[DFT-HSE06] HfTa4VC6 [P-3m1]: calculated band gap = 0.00 eV
[DFT-r2SCAN] Pd3NbMg2 [P4/mmm], +1% (100) biaxial strain: volume = 16.0 Å³ per atom
[DFT-PBEsol] Sn7InPt4 [P-43m] (remark: doubtful): density of states within about 0.4 eV of the Fermi level = 0.369 states/eV per atom, energy of mixing from PtSn2 and PtIn2 in the Fm-3m structure = -17.77 meV/atom
[DFT-r2SCAN] Ti4Si3GeSe4 [I-42m] (remark: without LO-TO splitting): highest zone-center phonon = 430 cm⁻¹
[HSE06+D3] CH3Cl [Cmc21], at 3 GPa: volume = 9.9 Å³ per atom
[AM05] CuSnGe [F-43m] (remark: doubtful): density of states within about 0.2 eV of the Fermi level = 0.496 states/eV per atom, mean Fermi velocity = 9.997 10⁵ m/s
[r2SCAN+D3(BJ)] In2Ga2Te5S [Cm]: mean distance from S to its nearest neighbour = 2.428 Å, mean distance from Te to its nearest neighbour = 2.618 Å
[rev-vdW-DF2] Ga2Hf [P6/mmm]: volume = 17.5 Å³ per atom; vs lab value: Ga2Hf (I41/amd): volume 17.36 Å³/atom (diffraction)
[DFT-r2SCAN] NiMnLuGe2 [I-4m2]: density of states within about 0.4 eV of the Fermi level = 0.415 states/eV per atom, spin polarisation near the Fermi level = -11.62 %, largest spin moment on one atom = 3.591 μB
[DFT-HSE06] La3Zn2Ga [P4/mmm]: density of states within about 0.2 eV of the Fermi level = 0.906 states/eV per atom, shear modulus (Hill average) = 25.75 GPa, Young's modulus (Hill average) = 65.59 GPa, elastic constant C11 = 69.92 GPa, elastic constant C12 = 38.73 GPa, elastic constant C13 = 35.93 GPa
[DFT-r2SCAN] Al4Cu4Mo3V [I4mm], 4 GPa: change in volume = -2.299 %
[DFT-r2SCAN] Zn3BeS2Se2 [Amm2]: lowest optical phonon at the zone centre (negative if imaginary) = 64.02 cm⁻¹, mean electronic relative permittivity = 5.737, long-wavelength refractive index (mean over directions) = 2.395
[DFT-HSE06] Zn3Cd3S2Te4 [Cm], +0.5% (001) biaxial strain: calculated band gap = 1.05 eV
[DFT-r2SCAN] Ba3V2O8 [R-3m]: lattice constant a = 5.790 Å, lattice constant c = 21.34 Å, density = 5.160 g/cm³, mean distance to the nearest neighbour = 1.929 Å; vs lab value: a = 5.78, c = 21.34 Å (single crystal, 298 K), density 5.14 g/cm³ (hexagonal, 298 K)
[r2SCAN+rVV10+SOC] SnAlTe3 [P-31m] (remark: doubtful): hole mass (harmonic mean over directions) = 0.561 m_e
[MS-B86bl] Al2GaP3 [I-4m2], under biaxial strain of +2% in the (001) plane, other dimensions fixed: energy relative to the unstrained cell = 10.09 meV/atom, mean in-plane stress, positive in tension = 3.583 GPa
[PET-OMat-S (machine-learned potential)] wurtzite MgS: mean lattice thermal conductivity at 300 K = 33.76 W/(m K), lattice thermal conductivity across the c axis at 300 K = 32.97 W/(m K), lattice thermal conductivity along the c axis at 300 K = 35.34 W/(m K), mean lattice thermal conductivity at 300 K with a single isotope of each element = 35.44 W/(m K)
[DFT-PBEsol] Ta4GeP3 [C2]: density of states within about 0.4 eV of the Fermi level = 0.466 states/eV per atom, shear modulus (Hill average) = 112.0 GPa, Young's modulus (Hill average) = 284.5 GPa, highest zone-centre vibration of the computed cell = 410.5 cm⁻¹, Poisson's ratio (Hill average) = 0.271, longitudinal speed of sound in a polycrystal = 5.536 km/s
[DFT-PBEsol] Zn3PI3 [Pm], ε_[100] = -2.4%, uniaxial: energy relative to the unstrained cell = 3.269 meV/atom, uniaxial stress, positive in tension = -1.524 GPa
[r2SCAN+SOC] ScMgTlCl6 [P312]: hole mass (harmonic mean over directions) = 0.760 m_e
[DFT-r2SCAN] BiLu2AsO8 [C2], +2.4% (001) biaxial strain (remark: doubtful: the cells may differ in a second way, such as a distortion that only some of them made, so their differences needn't come from the stated change): lattice constant c = 5.220 Å, density = 8.535 g/cm³, mean distance to the nearest neighbour = 1.930 Å, longest distance from As to its first shell of neighbours = 1.730 Å, strain normal to the (001) plane = -2.266 %
[DFT-PBEsol] CoPt2Ni [P2/m], +2.4% biaxial strain in the (001) plane: lowest optical phonon at the zone centre (negative if imaginary) = 74.74 cm⁻¹
[PET-OMat-S (machine-learned potential)] BiSc4Sb3S4 [I4mm]: bulk modulus = 58 GPa
[HSE03+SOC] Zn2Sc3Sr [P4/mmm]: calculated band gap = 0.00 eV
[PET-MAD-S 1.6 (machine-learned potential)] AuW [Cmme], in the unit cell of NbAu (remark: without LO-TO splitting): highest zone-center phonon = 169 cm⁻¹
[PET-OMAD-S (machine-learned potential)] BaC2N2S2 [C2/c]: formation energy = -0.48 eV per atom
[rMS-RPBEl] MgTe [F-43m]: volume = 35.0 Å³ per atom; vs lab value: MgTe (P63mc): volume 33.00 Å³/atom (diffraction)
[DFT-PBEsol] Sc3Cu2Zn [P4/mmm]: density of states within about 0.2 eV of the Fermi level = 0.748 states/eV per atom
[DFT-PBEsol] V2GeC [P63/mmc] (remark: without LO-TO splitting): highest zone-center phonon = 701 cm⁻¹
[DFT-PBEsol] NiAs-type TiAs, 6 GPa: calculated band gap = 0.00 eV
[DFT-PBEsol] AlW3Nb2 [R-3m]: Poisson's ratio (Hill average) = 0.309, longitudinal speed of sound in a polycrystal = 5.361 km/s, transverse speed of sound in a polycrystal = 2.819 km/s, elastic Debye temperature = 367.7 K
[PBE0] CuAu-ordered Ga0.5Al0.5N [P-4m2], 5 GPa: calculated band gap = 5.10 eV